First-principles data

Ba₂ZrTiO₆ [P4/mmm, #123] / PBE / volume: 14.3 Å³/atom
L12-ordered CoPd₃ / PW91 / net moment: 0.78 μB/atom; vs lab value: CoPd3 (phase not stated): saturation moment per atom 0.85 μB (extrapolated to 0 K and infinite field, magnetic induction)
SrCu₄As₂ [R3̄m, #166], biaxially strained by -2% in the (0001) plane / r²SCAN / volume: 16.4 Å³/atom; vs lab value: unstrained SrCu4As2 (R-3m): volume 17.08 Å³/atom (diffraction)
IrNiGeSi [Pm, #6], biaxially strained by -1.5% in the (001) plane / PBEsol / lattice constant a: 5.305 Å / lattice constant b: 3.373 Å / lattice constant c: 6.037 Å / density: 10.81 g/cm³ / mean distance to the nearest neighbour: 2.344 Å / shortest distance from Ge to its first shell of neighbours: 2.357 Å
HgSiNP [P3m1, #156], uniaxial [112̄0] strain of +1.5% / rSCAN / volume: 17.4 Å³/atom
HfGe₂TiO₈ [Pmm2, #25] / r2SCAN+rVV10 / theoretical band gap: 2.57 eV
cadmium fluoride, two-dimensional crystal / PBE / mean electron mass: 0.55 m_e
LaLuAl2O6 [I-42m], at 12 GPa / r²SCAN / volume: 9.8 Å³/atom